{"formula": "Ba6Y2Al4O15", "sg": "P2/c", "xc": "hybrid DFT (HSE06)", "calculated direct band gap [eV]": 5.55}
{"formula": "CaGaO(BO3)", "sg": "Ccc2", "xc": "hybrid DFT (HSE06)", "calculated direct band gap [eV]": 5.93}
{"formula": "Al2GeSe", "sg": "I-42d", "xc": "HSE06+D3", "calculated direct band gap [eV]": 1.95, "calculated band-gap energy (incl. SOC) [eV]": 1.73, "calculated density [g/cm³]": 3.72, "signed distance to the hull of all other phases (positive above) [meV per atom]": 46}
{"formula": "Cd5SeS4", "sg": "Cmc21", "xc": "hybrid DFT (HSE06)", "calculated direct band gap [eV]": 2.04}
{"formula": "rock-salt MgS", "sg": "Fm-3m", "xc": "hybrid DFT (HSE06)", "calculated direct band gap [eV]": 4.93}
{"formula": "AlSb", "sg": "F-43m", "xc": "r2SCAN+rVV10", "calculated direct band gap [eV]": 2.10, "lab value": "smallest direct gap = 2.3 eV (zincblende, 0 K, at zone centre)"}
{"formula": "Sr6ZrO8", "sg": "Fm-3m", "xc": "hybrid DFT (HSE06)", "calculated direct band gap [eV]": 5.32, "calculated band-gap energy (incl. SOC) [eV]": 5.29}
{"formula": "LuYO2(O2)", "sg": "Cm", "xc": "hybrid DFT (HSE06)", "calculated direct band gap [eV]": 5.90, "calculated band-gap energy (incl. SOC) [eV]": 5.84}
{"formula": "CuAlSeS", "sg": "I212121", "xc": "r2SCANh", "calculated direct band gap [eV]": 2.57, "calculated band-gap energy (incl. SOC) [eV]": 2.56, "calculated density [g/cm³]": 4.20, "signed distance to the hull of all other phases (positive above) [meV per atom]": 9}
{"formula": "KInTe2", "sg": "I4/mcm", "xc": "hybrid DFT (HSE06)", "calculated direct band gap [eV]": 1.99}
{"formula": "orthorhombic GeS2", "xc": "hybrid DFT (HSE06)", "calculated direct band gap [eV]": 3.61, "calculated band-gap energy (incl. SOC) [eV]": 3.52, "lab value": "GeS2 (phase not stated): band gap = 3.4 eV"}
{"formula": "spinel Lu2CdSe4", "xc": "hybrid DFT (HSE06)", "calculated direct band gap [eV]": 1.52, "calculated band-gap energy (incl. SOC) [eV]": 1.35}
{"formula": "CuCd2AlSe4", "sg": "I-4", "xc": "hybrid DFT (HSE06)", "calculated direct band gap [eV]": 1.68, "calculated band-gap energy (incl. SOC) [eV]": 1.60}
{"formula": "Bi4Te5S", "sg": "R-3m", "xc": "r2SCAN+rVV10", "calculated direct band gap [eV]": 0.53}
{"formula": "KLa5Se8", "sg": "I-4", "xc": "hybrid DFT (HSE06)", "calculated direct band gap [eV]": 2.47}
{"formula": "defect chalcopyrite ZnGa2Te4", "xc": "HSE06+D3", "calculated direct band gap [eV]": 2.02, "calculated band-gap energy (incl. SOC) [eV]": 1.34, "calculated density [g/cm³]": 5.88, "signed distance to the hull of all other phases (positive above) [meV per atom]": -19, "lab value": "band gap = 1.35 eV (defect chalcopyrite, 298 K), density = 5.67 g/cm³ (defect chalcopyrite, structure uncertain)"}
{"formula": "In7NbSe20", "sg": "P1", "xc": "hybrid DFT (HSE06)", "calculated direct band gap [eV]": 1.31}
{"formula": "K2GeTe3", "sg": "C2/m", "xc": "hybrid DFT (HSE06)", "calculated direct band gap [eV]": 1.18, "calculated band-gap energy (incl. SOC) [eV]": 0.91}
{"formula": "Cs2Cd3Te4", "sg": "Ibam", "xc": "r2SCAN+rVV10", "calculated direct band gap [eV]": 2.17, "lab value": "band gap = 2.45 eV (single crystal, direct, undoped)"}
{"formula": "Bi2MgTe4", "sg": "R-3m", "xc": "hybrid DFT (HSE06)", "calculated direct band gap [eV]": 1.19, "calculated band-gap energy (incl. SOC) [eV]": 0.13}
{"formula": "BiScO4", "sg": "P2/c", "xc": "r2SCANh", "calculated direct band gap [eV]": 2.55, "calculated band-gap energy (incl. SOC) [eV]": 2.55, "calculated density [g/cm³]": 7.05, "signed distance to the hull of all other phases (positive above) [meV per atom]": 28}
{"formula": "YBrF2", "sg": "R-3m", "xc": "hybrid DFT (HSE06)", "calculated direct band gap [eV]": 6.20}
{"formula": "CdZnTe2", "sg": "I-42d", "xc": "r2SCANh", "calculated direct band gap [eV]": 1.94, "calculated density [g/cm³]": 5.69, "signed distance to the hull of all other phases (positive above) [meV per atom]": 5}
{"formula": "Na3OI", "sg": "P63/mmc", "xc": "hybrid DFT (HSE06)", "calculated direct band gap [eV]": 3.17}
{"formula": "Ba2ZnS3", "sg": "Pnma", "xc": "hybrid DFT (HSE06)", "calculated direct band gap [eV]": 3.03, "calculated band-gap energy (incl. SOC) [eV]": 3.00, "lab value": "band gap = 3.18 eV (powder, optical absorption spectrum)"}
{"formula": "In3SbO7", "sg": "Cmcm", "xc": "hybrid DFT (HSE06)", "calculated direct band gap [eV]": 2.51, "calculated band-gap energy (incl. SOC) [eV]": 2.34, "calculated density [g/cm³]": 7.21, "signed distance to the hull of all other phases (positive above) [meV per atom]": 64}
{"formula": "TaVO5", "sg": "Pnma", "xc": "hybrid DFT (HSE06)", "calculated direct band gap [eV]": 3.57}
{"formula": "SbAs3Te6", "sg": "P21/m", "xc": "hybrid DFT (HSE06)", "calculated direct band gap [eV]": 0.77}
{"formula": "Mg3(BO3)F3", "sg": "P63/m", "xc": "hybrid DFT (HSE06)", "calculated direct band gap [eV]": 7.66}
{"formula": "Ba2SiTe4", "sg": "P21/m", "xc": "HSE06+D3", "calculated direct band gap [eV]": 1.71, "calculated band-gap energy (incl. SOC) [eV]": 1.49, "calculated density [g/cm³]": 5.54, "signed distance to the hull of all other phases (positive above) [meV per atom]": 17, "lab value": "density = 5.2 g/cm³ (monoclinic, calculated from lattice parameters, X-ray)"}
{"formula": "Gd5Ru2O12", "sg": "C2/m", "xc": "hybrid DFT (HSE06)", "calculated direct band gap [eV]": 2.11}
{"formula": "Ga2GeS", "sg": "I-42d", "xc": "HSE06+D3", "calculated direct band gap [eV]": 1.75, "calculated band-gap energy (incl. SOC) [eV]": 1.72, "calculated density [g/cm³]": 4.72, "signed distance to the hull of all other phases (positive above) [meV per atom]": 32}